Simulation summary

We ran DFT-HSE06 on KAsP$_{2}$O$_{7}$ [P2$_{1}$/c, no. 14] and found that its calculated band gap is 6.66 eV.

When CsTlSn2S3 [C2] is calculated with r2SCAN+rVV10, the calculated min. direct gap is 1.80 eV.

When BeSiSb$_{2}$(1 0 0) [I$\bar{4}$2d, no. 122] is calculated with r2SCAN+rVV10, the E$_{vac}$ − E$_{VBM}$ is 5.17 eV.

We ran DFT-r2SCAN on Sr$_{3}$(BO$_{3}$)P [P6$_{3}$/mmc, no. 194] and found that its volume is 19.1 Å^3/atom. Measurements on it find a volume of 19.02 Å³/atom (diffraction).

When KMn$_{2}$As$_{2}$ [I4/mmm, no. 139] is calculated with DFT-r2SCAN, the heat of formation is -0.62 eV/atom.

When RbScO2 [P63/mmc] is calculated with DFT-r2SCAN, the volumetric mass density is 4.61 g/cm3, the ΔE vs. competing phases is -27 meV per atom and the cohesive energy E$_{c}$ is 5.55 eV/atom.

When Pb$_{3}$O$_{4}$ [Pbam, no. 55] is calculated with DFT-r2SCAN, the heat of formation is -1.13 eV/atom. In experiments on Pb3O4 (red lead, P42/mbc), the formation enthalpy is -171.7 kcal/mol (298 K).

We ran the bands' velocities (r2SCAN, with PBEsol's spin-orbit correction) on Y3Pd7Au2 [P4/mmm] (spin-orbit: if heavy) and found that its Drude plasma frequency calculated with r2SCAN is 3.75 eV.